DFT-PBEsol run on Hf3Cd2HgGa6 in C2/m finished: heat of formation = -0.3 eV/atom
DFT-r2SCAN run on Sb2Se2Te in R-3m, Ru substituting for Sb, 1 in 14 (remark: doubtful: it includes the strain energy of another functional's geometry) finished: energy of substitution = 0.4 eV
r2SCAN+rVV10 run on molybdenum trioxide-II, Pd-for-Mo substitution (Pd_Mo), 1 out of 8 finished: calculated widest gap in the density of states around EF = 0.859 eV, calculated HOMO-LUMO gap = 0.859 eV [experimental value: undoped MoO3 (Pnma): band gap 2.8 eV (powder, diffuse reflectance)]
DFT-HSE06 run on monoclinic manganese gold oxide (MnAuO3) in P2_1/m, (100)-oriented surface, 4.4 Å thick (remark: not the ground state) finished: net spin moment = 0.8 μB/atom
DFT-r2SCAN run on monoclinic Ge1 Si7 Ti6 Zr2 in Cm, neutral vacancy on the Ti sublattice (V_Ti) (site 4 of 5), supercell size: 32 atoms, reference: pure elements finished: defect formation enthalpy ΔHf = 3.4 eV
DFT (LDA) run on PbGeI4 in C2/m, sheet, 3 layers finished: E_vac − E_CBM = 4.3 eV
DFT-r2SCAN run on YCuP in I41md, (110) surface, 6.9 Å film finished: E_vac − EF = 3.4 eV
mBEEF run on monoclinic rubidium sodium thorium oxide (Rb2Na2ThO4) in C2/m finished: calculated widest gap in the density of states around EF = 2.426 eV, calculated HOMO-LUMO gap = 2.426 eV
WC run on monoclinic barium gold oxide (BaAuO2) in C2/m finished: V/N = 22 Å³/atom
PET-OMat-S (machine-learned potential) run on zinc blende magnesium selenide, W-for-Mg substitution (W_Mg), 1 out of 27 finished: energy of substitution = 5.8 eV
DFT-PBEsol run on BaYAgSSe2 in Cmcm finished: calculated VBM–CBM gap = 1.2 eV
DFT (LDA) run on tetragonal intermetallic VPtGa in I4mm finished: electronic DOS in a window of about ±0.4 eV centered on the Fermi energy = 0.794 states/eV per atom